formula, space group, case, method, theoretical band gap [eV], lab value
dhcp Pd, No. 194, uniaxial strain ε = -0.8% along [112̄0], DFT-r2SCAN, 0.0, "unstrained Pd (Fm-3m): band gap 0 eV (a metal, no gap)"
Sc6N3S2O, C2/m, -, vdW-DF3-opt2, 0.0, -
W2SeO5, I4/mmm, -, DFT-PBEsol, 0.0, -
Ti₆PdPt, No. 200, "biaxial ε∥ = +0.75%, (110) plane", DFT-r2SCAN, 0.0, -
L10 FePt, P4/mmm, -, DFT-r2SCAN, 0.0, -
Ba₃B₂Ti₃O₁₂, No. 189, "biaxial ε∥ = +0.8%, (0001) plane", DFT-HSE06, 3.8, -
HgCdSn2Sb4, I-4, -, DFT-r2SCAN, 0.0, -
LuZn, No. 221, at the lattice parameters of ZrZn, DFT-HSE06, 0.0, -
BaSi₂, No. 212, uniaxial strain ε = +1.5% along [001], vdW-DF3-opt2, 0.0, "unstrained BaSi2 (orthorhombic): band gap 1.3 eV (polycrystal, resistivity vs temperature)"
Mg4Zn2S4TeSe, Cm, -, M06-HF, 7.9, -
ZnSnSb₂, No. 122, -, DFT-r2SCAN, 0.2, "band gap 0.4 eV (chalcopyrite, 298 K)"
Ga₂AlP₂As, No. 164, -, DFT-HSE06, 0.0, -
ordered Zn₀.₅Cd₀.₅Al₀.₅Ga₁.₅O₄, No. 2, -, r2SCAN+D3(BJ), 1.9, -
GeSi4C4Sn, I-4, "+1.5% uniaxial strain along [001], other dimensions held", TASK, 1.6, -
BaFCl, P4/nmm, on the lattice of EuFCl, DFT-PBEsol, 4.6, -
BaCaGeBi, No. 47, at the lattice parameters of BaCaSnBi, PBEsol+D3(BJ), 0.0, -
MgZn₂SeTe₂, No. 156, "+3.6% strain along the [0001] axis, no transverse cell relaxation", DFT-HSE06, 1.4, -
LuPd₂Ag, No. 12, -, DFT-HSE06, 0.0, -
Zn5STe4, R3m, -, HSE03+SOC, 1.0, -
ordered Hg₀.₂₅Mg₀.₇₅S, No. 160, -, r2SCANh, 2.2, -
ordered Zr₀.₂₅Ti₀.₇₅Te₂, No. 166, uniaxial strain ε = -1% along [11̄00], HSE06+D3(BJ), 0.0, -
Hg3WN4, I-42m, -, DFT-HSE06, 0.7, -
W2MnRu, Fm-3m, -, revTPSS, 0.0, -
Hf₂Co₃Al, No. 166, -, DFT-r2SCAN, 0.0, -
Pt₃S₄Se₂, No. 12, -, HISS, 1.1, -
Ti₂V₂CN, No. 44, -, DFT-HSE06, 0.0, -
GaPO₄, No. 82, -, DFT-r2SCAN, 5.5, GaPO4 (P3121): band gap 7.1 eV
InFeF₆, No. 2, -, PBEsol0, 5.8, -
RhAsSe, No. 198, under 20 GPa, DFT-HSE06, 1.7, -
V₂In₃, No. 12, -, r2SCAN+SOC, 0.0, -
NiAs-type MgTe, -, sheared by +4.5% between the [11̄00] and [112̄0] axes, DFT-HSE06, 1.5, unstrained MgTe (F-43m): band gap 3.67 eV (2 K)
ordered Mg₀.₂₅Zn₀.₇₅S₀.₅Se₀.₅, No. 38, -, GLLB-SC, 3.1, -